DFT results

* Ag2Mg2In2TeSe5 [P1]: PET-OMat-S (machine-learned potential) lowest zone-centre optic mode frequency (negative when imaginary) 27.45 cm^-1
* orthorhombic BiInRb2 [Cmcm]: SG4 atomic volume 40.4 Å³/atom
* rhombohedral Al2Mg3O6 [R3m]: GW (G₀W₀@HSE06) theoretical VBM–CBM gap 6.51 eV
* orthorhombic Al5GaP6 [C222]: PBEsol (remark: without LO-TO splitting) maximum zone-center phonon frequency (no LO-TO splitting) 447 cm^-1
* BaPtSn3 [I4mm]: PET-OMat-S (machine-learned potential) formation enthalpy -0.68 eV per atom
* trigonal AlGaNP [P3m1], -0.75% uniaxial strain parallel to [11-20]: SevenNet-l3i5 (machine-learned potential) lowest zone-centre optic mode frequency (negative when imaginary) 62.81 cm^-1
* orthorhombic B2GaInSb4 [Amm2]: PBEsol bulk modulus B0 66 GPa
* tetragonal ordered Ge0.5Si0.5C [P-4m2], P = 2 GPa: DD-r²SCANH theoretical minimum direct energy gap 2.916 eV
* monoclinic AsGa3InPSb2 [Pm]: LDA atomic volume 25.5 Å³/atom
* monoclinic LaS4Tl2Y [P2/m]: r²SCAN atomic volume 27.8 Å³/atom
* tetragonal Ag2LaMg2 [I4/mmm]: PBEsol lowest zone-centre optic mode frequency (negative when imaginary) 82.64 cm^-1, ab-plane electron-phonon resistivity at 300 K 16.76 μΩ-cm, phonon-limited resistivity along the c axis at 300 K 18.60 μΩ-cm, EPC constant λ 0.382, electron MFP at 300 K 6.836 nm
* trigonal Ge2O6Ti [P-31m], lattice parameters set to TiSn2O6 values: PBEsol (remark: without LO-TO splitting) maximum zone-center phonon frequency (no LO-TO splitting) 569 cm^-1
* orthorhombic AsNb3P2 [Fdd2]: PBEsol+DMFT theoretical VBM–CBM gap 0.00 eV
* TiIrRh2 [P4/mmm]: HSE06 D(E) averaged from about 0.4 eV below to about 0.4 eV above EF 0.578 states/eV per atom, maximum phonon frequency at Γ (simulation cell) 274.7 cm^-1
* cubic AsAuBa2 [Fm-3m]: PBEsol formation enthalpy -0.95 eV per atom
* D019 Fe3Sn, +1% uniaxial strain parallel to [1-100]: r²SCAN atomic volume 14.2 Å³/atom [measured: unstrained Fe3Sn (P63/mmc): volume = 13.98 Å³/atom (diffraction)]
* Cd2InPN4 [Pmn21]: MACE-MPA-0 (machine-learned potential) lowest zone-centre optic mode frequency (negative when imaginary) 67.58 cm^-1
* tetragonal FePt3 [P4/mmm]: HSE06 D(E) averaged from about 0.4 eV below to about 0.4 eV above EF 0.461 states/eV per atom, spin polarization near EF -4.42 %, maximum atom-resolved spin moment 3.916 μB [measured: FePt3 (Pm-3m): ordered moment = 3.3 μB (for Fe, in the phase with alternating ferromagnetic (110) sheets, on a bulk sample)]
* Be3CdTe4 [P-43m]: PET-OMAD-S (machine-learned potential) lowest zone-centre optic mode frequency (negative when imaginary) 64.41 cm^-1
* monoclinic Se8Sn3Zr [P2/m]: OFR2 D(E) averaged from about 0.4 eV below to about 0.4 eV above EF 0.265 states/eV per atom
* tetragonal NaO2Tb [I41/amd], -0.5% equibiaxial strain in (001): r²SCAN magnetic moment 1.50 Bohr magnetons per atom
* cubic Al3V [Pm-3m], P = 12 GPa: HSE06 lowest zone-centre optic mode frequency (negative when imaginary) 280.3 cm^-1
* InTe [Fm-3m]: HSE06 D(E) averaged from about 0.4 eV below to about 0.4 eV above EF 0.415 states/eV per atom
* TiRu2RhAl2 [Cmmm], +2.4% uniaxial strain along [010], other dimensions held: r²SCAN (remark: without LO-TO splitting) maximum zone-center phonon frequency (no LO-TO splitting) 328 cm^-1
* monoclinic Ca2GaIn3Te8 [Pm], +2.4% equibiaxial strain in (010): PBEsol E_strain 7.257 meV atom⁻¹, mean biaxial stress (tension positive) 1.435 GPa
* tetragonal AgAlZr2 [P4/mmm]: EAM (force field) (remark: without LO-TO splitting) maximum zone-center phonon frequency (no LO-TO splitting) 232 cm^-1
* tetragonal In6Ir [P4/mmm], -1% equibiaxial strain in (001): HSE06 D(E) averaged from about 0.2 eV below to about 0.2 eV above EF 0.425 states/eV per atom, E_strain 1.638 meV atom⁻¹, mean biaxial stress (tension positive) -1.001 GPa
* orthorhombic MoNTi [Pmn21]: LDA atomic volume 11.6 Å³/atom
* tetragonal AgAuC2Ir2Lu4 [I4/mmm], shear strain of +2.25% between the [100] and [001] directions: PBEsol lowest zone-centre optic mode frequency (negative when imaginary) -34.82 cm^-1
* rhombohedral Cd2S3TeZn2 [R3m], (0001) in-plane biaxial strain of -3%, no out-of-plane cell relaxation: SG4 (remark: without LO-TO splitting) maximum zone-center phonon frequency (no LO-TO splitting) 349 cm^-1
* WRuRhPt [Pmmm]: PET-OMat-S (machine-learned potential) atomic volume 14.7 Å³/atom
* Heusler MnPd2Sn: PBEsol lowest zone-centre optic mode frequency (negative when imaginary) 106.7 cm^-1